Calculated properties

Ga2Ge2O7 (space group C2/m); B3LYP+SOC; computed energy band gap: 4.71 eV
cubic Ga3InSb4 (space group P-43m, no. 215); evGW@r2SCAN; computed energy band gap: 0.58 eV [measured: Ga0.75In0.25Sb (alloy, F-43m): band gap 0.5 eV (polycrystal, 300 K, electrical and optical)]
tetragonal Sn2Zn4Cd3Mg3 (space group I4/mmm, no. 139); DFT-HSE06; computed energy band gap: 0.00 eV
hexagonal Sr3BAsO3 (space group P6_3/mmc, no. 194); DFT-HSE06; computed energy band gap: 2.79 eV
Sr2PdLiN (space group P4/mmm); HSE12 (remark: doubtful); computed energy band gap: 0.37 eV
rhombohedral Mo2VTiO6 (space group R3, no. 146), under biaxial strain of +3.6% in the (0001) plane; DFT-PBEsol (remark: doubtful: it relaxed to a cell whose proportions differ from the given one's by over 8%); computed energy band gap: 0.00 eV
PdTe2 (space group P-3m1), +1% uniaxial strain along [11-20]; DFT-HSE06; computed energy band gap: 0.00 eV [measured: unstrained PdTe2 (P-3m1): band gap 0 eV (a metal, no gap)]
YGaAl3N5 (space group Imm2), +1.5% biaxial strain in the (100) plane, other dimensions held; TASK; computed energy band gap: 3.24 eV
orthorhombic Ba4SSe3 (space group Cmmm, no. 65), under biaxial strain of -2.4% in the (100) plane; r2SCAN-L; computed energy band gap: 2.17 eV
monoclinic HgCd2MgS2Se2 (space group Pm, no. 6); DFT-PBEsol; computed energy band gap: 0.67 eV
tetragonal NbTl2CsSe4 (space group I-42m, no. 121), using the RbTl2NbSe4 cell parameters; DFT-r2SCAN; computed energy band gap: 2.27 eV
cubic ZnPtScMg (space group F-43m, no. 216); HISS; computed energy band gap: 0.00 eV
monoclinic MoSrO3 (space group C2/m, no. 12); HISS; computed energy band gap: 0.00 eV
Rh2O3(II)-type In2O3, ε_[010] = -0.75%, uniaxial; DFT (LDA); computed energy band gap: 0.84 eV [measured: unstrained In2O3 (Ia-3): band gap 2.6 eV (298 K, indirect)]
AlTa3C2 MAX phase; optB88-vdW; computed energy band gap: 0.00 eV
rhombohedral Sn2HgPb2S5 (space group R-3m, no. 166); DFT-HSE06; computed energy band gap: 0.68 eV
trigonal HfSeTe (space group P3m1, no. 156), ε_[11-20] = +3.6%, uniaxial; r2SCAN+rVV10; computed energy band gap: 0.00 eV
Os2N (space group P63/mmc); DFT-HSE06; computed energy band gap: 0.00 eV
tetragonal Cu2MgGeSe4 (space group I-42m, no. 121), ε_[001] = +1.5%, uniaxial; DFT-HSE06; computed energy band gap: 1.27 eV
tetragonal GaTlLi2Te4 (space group I-4, no. 82), ε = +2% along [001], all other strain components zero; r2SCAN0; computed energy band gap: 2.42 eV
hexagonal TiZrCSe (space group P-6m2, no. 187); WC; computed energy band gap: 0.00 eV
triclinic TlRbSiSe3 (space group P1, no. 1); DD-r2SCANH; computed energy band gap: 3.21 eV
hexagonal Ca3Sr3As4P2 (space group P-62m, no. 189); r2SCAN+rVV10; computed energy band gap: 0.39 eV
orthorhombic PbGe (space group Imm2, no. 44), using the SnGe cell parameters; DFT-r2SCAN; computed energy band gap: 0.00 eV
InAuCu2Sn8 (space group I4/mmm); DFT-HSE06; computed energy band gap: 0.00 eV
orthorhombic SnSi3CGe3 (space group Pmm2, no. 25); HLE17; computed energy band gap: 0.38 eV
monoclinic Rb4HCl2Br (space group P2/m, no. 10); evGW@r2SCAN; computed energy band gap: 6.97 eV
cubic CaF2 (space group Fm-3m, no. 225), shear strain of +1.12% between the [001] and [110] directions; DFT-HSE06; computed energy band gap: 9.45 eV [measured: unstrained CaF2 (Fm-3m): band gap 12.5 eV]
cubic CaSr3Cl8 (space group Pm-3m, no. 221); rVV10; computed energy band gap: 4.67 eV
tetragonal Ca2SrNP (space group P4/mmm, no. 123); DFT-r2SCAN; computed energy band gap: 0.71 eV
ZnGeO3 ilmenite, using the ZnTiO3 cell parameters; DFT-HSE06; computed energy band gap: 3.95 eV
monoclinic beta-MoO3; HISS; computed energy band gap: 3.53 eV [measured: MoO3 (orthorhombic layered, Pnma): band gap 3.0 eV]